DFT results

Task: estimate the PET-MAD-S 1.6 (machine-learned potential) result for half-Heusler YPdBi (+3% uniaxial deformation along [110], cell otherwise fixed).
Answer: elastic strain energy 9.223 meV atom⁻¹ and uniaxial normal stress (compression negative) 3.824 GPa

Task: estimate the DFT (r2SCAN) result for Co (Fm-3m).
Answer: magnetic moment 1.9 μ_B/atom
When it is measured, the saturation moment per atom is 1.7 μB (fcc, bulk phase value).

Task: estimate the MACE-MPA-0 (machine-learned potential) result for In4GaAlAs6 (Cm).
Answer: formation energy -0.3 eV per atom

Task: estimate the DFT (r2SCAN) result for spinel ZnIn2O4 (Fd-3m, cubic) (uniaxial strain ∥ [111]: +2%).
Answer: conduction-band effective mass 0.20 m_0

Task: estimate the revTPSS result for RbCa4AsO3 (P-6m2, hexagonal) (remark: doubtful: it includes the strain energy of another functional's geometry).
Answer: formation energy -1.9 eV per atom

Q: What does DFT (PBE) give for HfNbN2 (P4/mmm, tetragonal)?
A: The C33 is 594.4 GPa, the C44 is 104.0 GPa, the Poisson's ratio (Voigt–Reuss–Hill average) is 0.282, the isotropic aggregate V_P is 6.623 km s⁻¹, the transverse elastic wave velocity in the polycrystal is 3.647 km s⁻¹ and the θ_D from elastic constants is 538.6 K.

Task: estimate the DFT-LDA result for NiAg (P-6m2, hexagonal).
Answer: lowest q = 0 optical phonon frequency ν_opt (minus sign if imaginary) 102.4 cm^-1

Task: estimate the PET-OMat-S (machine-learned potential) result for GeSiO4 (P321, trigonal) (+2% equibiaxial strain in (0001)).
Answer: atomic volume 18 Å^3/atom

Task: estimate the DFT (PBEsol) result for MnFeP2 (Pmn21) (+2.25% shear strain between [001] and [100]).
Answer: electronic density of states near the Fermi level (within about 0.2 eV) 0.629 states/eV per atom, spin polarization near E_F -50.23 %, maximum local spin moment 0.740 μB, elastic strain energy 2.798 meV atom⁻¹ and shear stress 3.584 GPa

Q: What does DFT (PBE) give for BaSrTi2O6 (Fm-3m, cubic) (+1.5% uniaxial deformation along [111], cell otherwise fixed)?
A: The calculated direct band gap is 1.768 eV.
As measured, BaSrTi2O6 (alloy, Pm-3m) has a smallest direct gap of 3.96 eV (film, optical transmittance).

Task: estimate the DFT (PBEsol) result for Nb2TiVS8 (C2/m, monoclinic).
Answer: density ρ 4.179 g/cm^3, average nearest-neighbor distance 2.359 angstrom, unit cell dimension a 10.78 angstrom, b 6.538 angstrom, lattice parameter c 6.101 angstrom and angle β between the conventional lattice vectors a and c 90.59 °

Task: estimate the MACE-MPA-0+D3(BJ) (machine-learned potential) result for Al2NP (R3m, rhombohedral) (remark: without LO-TO splitting).
Answer: highest Γ-point phonon frequency 719 cm^-1

Task: estimate the WC result for HFeO2 (Pmn21).
Answer: formation energy -1.3 eV per atom
Experiment gives HFeO2 (goethite, Pnma) a formation enthalpy of -568.2 kJ/mol (298 K).

Task: estimate the revTPSS result for Ga2NAs (P3m1, trigonal).
Answer: electronic density of states near the Fermi level (within about 0.2 eV) 0.136 states/eV per atom

Q: What does rev-vdW-DF2 give for α-AgF2 (Pbca) (+2% biaxial strain in the (001) plane)?
A: The atomic volume is 14 Å^3/atom.
As measured, unstrained AgF2 (Pbca) has a volume of 13.59 Å³/atom (diffraction).

Task: estimate the WC result for GaAlSbBi (P3m1, trigonal) (+1.5% equibiaxial strain in (0001)).
Answer: atomic volume 31 Å^3/atom

Task: estimate the GW (G0W0 from PBE) result for InScN2 (P3m1).
Answer: calculated direct band gap 1.954 eV

Q: What does PET-MAD-S 1.6 (machine-learned potential) give for VW3CN3 (P3m1, trigonal)?
A: The bulk modulus K is 314 GPa.

Q: What does DFT (PBEsol) give for TaO2F (P4/mmm) (-1.5% uniaxial strain along [110])?
A: The elastic strain energy is 2.362 meV atom⁻¹ and the uniaxial normal stress (compression negative) is -3.118 GPa.

Q: What does GFN1-xTB (tight binding) give for Sn4PbGe3 (Pm, monoclinic)?
A: The atomic volume is 30 Å^3/atom.

Q: What does DFT (PBE) give for delta-WC (remark: without LO-TO splitting)?
A: The highest Γ-point phonon frequency is 603 cm^-1.

Q: What does MACE-MPA-0 (machine-learned potential) give for K3NbO8 (I-42m, tetragonal) (+3.6% equibiaxial strain in (100))?
A: The atomic volume is 17 Å^3/atom.

Q: What does GLLB-SC give for SnSi4C5 (P3m1, trigonal) (uniaxial strain ∥ [1-100]: -3%)?
A: The calculated band gap is 1.0 eV.

Task: estimate the DFT (r2SCAN) result for gamma-TiAl (P4/mmm, tetragonal) (in the TiGa lattice).
Answer: C13 112.7 GPa, C33 191.7 GPa, C44 139.8 GPa, Poisson's ratio (Voigt–Reuss–Hill average) 0.255, isotropic aggregate V_P 7.881 km s⁻¹ and transverse elastic wave velocity in the polycrystal 4.517 km s⁻¹
Experimentally, unstrained TiAl (γ, P4/mmm) has a Poisson's ratio of 0.238.

Q: What does DFT (PBEsol) give for Be2YNbSi2 (P-3m1, trigonal)?
A: The unit cell dimension a is 3.723 angstrom, the lattice parameter c is 7.317 angstrom, the density ρ is 4.840 g/cm^3, the average nearest-neighbor distance is 2.365 angstrom, the shortest Y–neighbor distance in the first coordination shell is 2.908 angstrom and the maximum distance from Y to its first-shell neighbors is 2.988 angstrom.

Task: estimate the optB88-vdW result for anti-NiAs-type NbN.
Answer: atomic volume 11 Å^3/atom
As measured, NbN (P63/mmc) has a volume of 10.55 Å³/atom (diffraction).

Q: What does LAK give for Sn4Si4Te9S3 (P1, triclinic)?
A: The calculated direct band gap is 1.365 eV.

Q: What does r2SCAN+rVV10 give for InGa3Se3S (P3m1, trigonal) (+1% equibiaxial strain in (0001))?
A: The m_h* (harmonic average over directions) is 0.314 m_0, the elastic strain energy is 1.775 meV atom⁻¹ and the average in-plane stress (tensile positive) is 1.123 GPa.

Q: What does DFT (PBEsol) give for CsBe2BO3F2 (R32, rhombohedral)?
A: The conduction-band effective mass is 0.50 m_0.

Q: What does DFT (PBE) give for Ti3V2Ge3 (P6_3/mcm, hexagonal) (uniaxial strain ∥ [0001]: -0.8%)?
A: The atomic volume is 15 Å^3/atom.

Q: What does optB88-vdW give for hexagonal MnAs?
A: The atomic volume is 16 Å^3/atom.
Experimentally, MnAs (Pnma) has a volume of 16.73 Å³/atom (diffraction).

Q: What does PBE+rVV10L give for VNbO4 (I-4m2, tetragonal) (ferromagnetic (001) planes stacked antiferromagnetically) (remark: doubtful)?
A: The electronic density of states near the Fermi level (within about 0.4 eV) is 0.520 states/eV per atom.